First-principles data

ordered NbS<sub>1.5</sub>Se<sub>0.5</sub>, 2D slab, +1.2% in-plane biaxial strain
functional: MACE-MPA-0 (machine-learned potential)
elastic strain energy: 2.728 meV/atom
mean normal membrane stress (tension positive): 1.112 N/m

LiBi2NbO6 in Pm, +3% biaxial strain in the (010) plane, other dimensions held
functional: DFT-PBEsol
remark: doubtful
electron effective mass: 0.86 m0

Ti<sub>2</sub>Si<sub>3</sub>C<sub>5</sub> in P3m1
functional: DFT-PBEsol
electron effective mass: 0.70 m0

orthorhombic perovskite BaTiO<sub>3</sub>, biaxially strained by +1% in the (001) plane
functional: DFT-PBEsol
average volume per atom: 13 Å3/atom
observed: unstrained BaTiO3 (Amm2): volume 12.87 Å³/atom (diffraction)

rutile-type WO<sub>2</sub>
functional: LAK
density of electronic states g(E) within roughly 0.2 eV on either side of the Fermi level: 0.265 states/eV per atom

CaH<sub>2</sub>O<sub>2</sub>, 2D slab, -1.5% in-plane biaxial strain
functional: DFT-PBEsol
remark: doubtful
theoretical energy band gap: 4.4 eV

Ag<sub>3</sub>CuNi<sub>2</sub>Sn<sub>2</sub> in P-4m2, +1.6% strain applied along the [100] axis
functional: DFT-r2SCAN
theoretical energy band gap: 0.0 eV

LaPd<sub>2</sub>Ge<sub>2</sub> in I4/mmm, under uniaxial strain of -4.5% in the [001] direction, other dimensions fixed
functional: optB88-vdW
density of electronic states g(E) within roughly 0.2 eV on either side of the Fermi level: 0.471 states/eV per atom
elastic strain energy: 19.71 meV/atom
σ (uniaxial, tension positive): -7.485 GPa